## ordered GeSe0.75S0.25 (space group Pm-3m)
MACE-MPA-0 (machine-learned potential) results
B_0: 63 GPa

## Co3PdSi4 (space group R3)
GFN1-xTB (tight binding) results
remark: without LO-TO splitting
maximum zone-center phonon frequency (no LO-TO splitting): 380 cm^-1

## CrYAsS (space group P4/nmm)
HSE03 results
largest local spin magnetic moment μ_spin: 3.295 μB

## Ni2Co4FeMn (space group P3m1), (0001) biaxial strain, ε_∥ = +2%, ε_⊥ = 0
DFT (r2SCAN) results
magnetic moment: 1.82 μB per atom

## Sc4O4TeSe (space group Cmmm)
DFT (r2SCAN) results
enthalpy of formation: -3.10 eV/atom

## ordered Al0.75Ga0.25Sb (space group P-43m)
HSE06@PBE results
calculated E_g: 1.03 eV

## Gd3AlC (space group Pm-3m), +0.5% biaxial strain in the (001) plane
DFT (PBE) results
average DOS within approximately ±0.2 eV of the Fermi level: 0.473 states/eV per atom
spin polarization near the Fermi level: -15.26 %
largest local spin magnetic moment μ_spin: 6.821 μB
energy difference ΔE with respect to the unstrained lattice: 0.505 meV per atom
average in-plane stress (tensile positive): 0.792 GPa

## ordered Sc0.8Al0.2N (space group Immm)
WC results
calculated E_g: 0.16 eV

## CoCl2, free-standing 2D crystal, biaxial strain ε_∥ = +1.2%
DFT (PBE) results
largest local spin magnetic moment μ_spin: 2.517 μB
energy difference ΔE with respect to the unstrained lattice: 1.599 meV per atom
average in-plane stress (tensile positive): 0.576 N/m

## ordered MoS1.25Se0.75 (space group Cm), -1.2% equibiaxial strain in (100)
GFN1-xTB (tight binding) results
remark: doubtful: it relaxed to a cell whose proportions differ from the given one's by over 8%
harmonic average of the effective mass of holes over crystal directions: 1.251 m₀
energy difference ΔE with respect to the unstrained lattice: 2.944 meV per atom
average in-plane stress (tensile positive): -2.148 GPa

## CoFeCrScO6 (space group R3), +1.5% [1-100]/[0001] shear strain
DFT (PBEsol) results
magnetic moment: 0.80 μB per atom

## TiV3O6 (space group R3), +0.5% biaxial strain in the (0001) plane
DFT (PBEsol) results
volume per atom: 9.7 A^3/atom

## TaY3O7 (space group C2221), +2% [010] uniaxial strain
DFT (r2SCAN) results
harmonic average of the effective mass of holes over crystal directions: 1.849 m₀

## Zr2PbBaO6 (space group Amm2), +3% equibiaxial strain in (001)
MACE-MPA-0+D3(BJ) (machine-learned potential) results
volume per atom: 15.6 A^3/atom

## WBa3O6 (space group R-3), -0.8% equibiaxial strain in (0001)
DFT (PBEsol) results
remark: doubtful
harmonic average of the effective mass of holes over crystal directions: 3.359 m₀

## NbHf2VO8 (space group Cmm2)
DFT (r2SCAN) results
unit cell dimension a: 6.690 Å
b-axis lattice constant: 6.728 Å
unit-cell parameter c: 6.269 Å
mass density: 7.401 g/cm³
mean NN distance: 2.007 Å

## Al4C2Sn (space group R3m), P = 4 GPa
PBE+D3(BJ) results
volume per atom: 14.6 A^3/atom

## Pd3Ca2Ba2MgO8 (space group P4/mmm)
MACE-MPA-0 (machine-learned potential) results
lowest q = 0 optical phonon frequency ν_opt (minus sign if imaginary): -100.2 cm^-1

## delafossite InCuO2 (space group R-3m), +1% equibiaxial strain in (10-10)
DFT (PBEsol) results
lowest q = 0 optical phonon frequency ν_opt (minus sign if imaginary): 125.1 cm^-1

## monoclinic WZnO4, -2% equibiaxial strain in (100)
PBE0@PBE results
calculated E_g^dir: 5.471 eV

## ordered WS1.25Se0.75 (space group P3m1), -2% equibiaxial strain in (0001)
PET-OMAD-S+D3(BJ) (machine-learned potential) results
energy difference ΔE with respect to the unstrained lattice: 13.54 meV per atom
average in-plane stress (tensile positive): -6.429 GPa

## NiPdPtMn (space group Pmmm), +5.4% [001]/[100] shear strain
TPSS results
average DOS within approximately ±0.2 eV of the Fermi level: 0.813 states/eV per atom
average Fermi velocity: 3.582 10⁵ m/s
spin polarization near the Fermi level: -1.26 %
largest local spin magnetic moment μ_spin: 3.605 μB

## hexagonal-diamond Ge, +1.5% [1-100]/[0001] shear strain
DFT (PBE) results
remark: without LO-TO splitting
maximum zone-center phonon frequency (no LO-TO splitting): 283 cm^-1
expt.: unstrained Ge (4-layer polytype, P63/mmc): highest zone-centre phonon = 299 cm⁻¹ (powder, Raman)

## GaScN2 (space group P-4m2)
DFT (PBEsol) results
lowest q = 0 optical phonon frequency ν_opt (minus sign if imaginary): 193.6 cm^-1
average electronic part of the relative permittivity: 6.596